Simulation summary

tetragonal MgZnO2 (P-42_1m), neutral Mg monovacancy (V(Mg)) (site 2 of 2), 32-atom cell; LDA; calculated largest gap near EF 1.454 eV; calculated energy of the lowest unoccupied state relative to the highest occupied state 0.000 eV; vs experiment: MgZnO2 (alloy, P63mc): band gap 4.5 eV (film)
monoclinic H2CdO2; HSE06; calculated largest gap near EF 3.429 eV; calculated energy of the lowest unoccupied state relative to the highest occupied state 3.429 eV; vs experiment: H2CdO2 (P-3m1): band gap 4.45 eV (nanostructure, 40 nm, optical absorption)
monoclinic CsH6AsC2Se2 (C2/c), neutral Cs monovacancy (V(Cs)), 48-atom cell; MS1; calculated largest gap near EF 2.826 eV; calculated energy of the lowest unoccupied state relative to the highest occupied state 0.000 eV
trigonal Pb2SnSe2Te (P3m1), neutral Se-on-Te antisite defect (Se(Te)), 24-atom cell; HISS+SOC; calculated largest gap near EF 0.332 eV; calculated energy of the lowest unoccupied state relative to the highest occupied state 0.332 eV
Ba2GeP2 (P21/c), Ag substituting for Ge, 1 in 8; vdW-DF-cx; calculated largest gap near EF 0.487 eV; calculated energy of the lowest unoccupied state relative to the highest occupied state 0.000 eV
KC2N2I (C2/m), neutral N vacancy, 24-atom cell; r²SCAN+D3(BJ)-ATM; calculated largest gap near EF 1.345 eV; calculated energy of the lowest unoccupied state relative to the highest occupied state 0.719 eV
CuInGa4Se8 (P-42m), Cl substituting for Se (next to 1 Cu and 2 Ga), 1 in 16; HSE06; calculated largest gap near EF 1.068 eV; calculated energy of the lowest unoccupied state relative to the highest occupied state 0.000 eV
Cu2MoBr6, substitutional Cl on the Br site (Cl(Br)) in a sheet, 1 in 24; HISS (remark: doubtful); calculated largest gap near EF 1.273 eV
Ga3AlP4 (C2221), Si substituting for Ga (site 1 of 2), 1 in 12; HSE06; calculated largest gap near EF 2.143 eV; calculated energy of the lowest unoccupied state relative to the highest occupied state 0.000 eV
hexagonal delafossite YCuO2; HSE06; calculated largest gap near EF 3.941 eV; calculated energy of the lowest unoccupied state relative to the highest occupied state 3.941 eV; vs experiment: YCuO2 (phase not stated): optical gap 3.5 eV
hexagonal CuCNS (P6_3mc), substitutional Rh on the Cu site (Rh(Cu)), 5.56% Rh; GW (G₀W₀@r²SCAN) (remark: doubtful); calculated largest gap near EF 1.570 eV; vs experiment: undoped CuCNS (P63mc): band gap 3.6 eV
monoclinic BaZrAs2O8 (C2/m); r²SCAN+D3(BJ)-ATM; calculated largest gap near EF 4.495 eV; calculated energy of the lowest unoccupied state relative to the highest occupied state 4.495 eV
tetragonal MgBeZn2O4 (I-42m); HSE06; calculated largest gap near EF 3.960 eV; calculated energy of the lowest unoccupied state relative to the highest occupied state 3.960 eV
spinel Ni2GeO4, substitutional Hf on the Ni site (Hf(Ni)), 1 in 8; r²SCAN (remark: doubtful: the moment doesn't fit the electron count, so bands are partly filled on this k-mesh); calculated largest gap near EF 1.447 eV; calculated energy of the lowest unoccupied state relative to the highest occupied state 0.000 eV
monoclinic Mg2Zn2S3Se (Pm), neutral Se-on-S antisite defect (Se(S)) (site 1 of 3), 32-atom cell; r²SCAN; calculated largest gap near EF 2.893 eV; calculated energy of the lowest unoccupied state relative to the highest occupied state 2.893 eV
hexagonal KPbP (P6_3mc); DD-r²SCANH; calculated largest gap near EF 1.053 eV; calculated energy of the lowest unoccupied state relative to the highest occupied state 1.053 eV
monoclinic CdZn5SSe5 (Cm); HSE06; calculated largest gap near EF 2.237 eV; calculated energy of the lowest unoccupied state relative to the highest occupied state 2.237 eV
cubic Ba2ScAsO6 (Fm-3m); PBEsol; calculated largest gap near EF 2.879 eV; calculated energy of the lowest unoccupied state relative to the highest occupied state 2.879 eV
orthorhombic Ba2CdSb2 (Cmc2_1), neutral Ba self-interstitial (Ba(i)), 30-atom cell; HSE06; calculated largest gap near EF 0.861 eV
rhombohedral CaTiF6 (R-3); PBEsol+U; calculated largest gap near EF 5.240 eV; calculated energy of the lowest unoccupied state relative to the highest occupied state 5.240 eV
MgHgZn4Te6 (Cm), neutral Hg interstitial, 36-atom cell; DD-r²SCANH (remark: doubtful: the step to a band edge, which was taken from another method's bands, may not hold here); calculated largest gap near EF 1.739 eV; calculated energy of the lowest unoccupied state relative to the highest occupied state 1.739 eV
rhombohedral Zn8SSe7 (R3m), neutral S-on-Se antisite defect (S(Se)) (site 7 of 7), 48-atom cell; vdW-DF-cx; calculated largest gap near EF 1.378 eV; calculated energy of the lowest unoccupied state relative to the highest occupied state 1.378 eV
orthorhombic Ga2TaSbO8 (Cmmm); HSE06; calculated largest gap near EF 3.489 eV; calculated energy of the lowest unoccupied state relative to the highest occupied state 3.489 eV
rhombohedral GeSi11 (R3); HSE06; calculated largest gap near EF 0.954 eV; calculated energy of the lowest unoccupied state relative to the highest occupied state 0.954 eV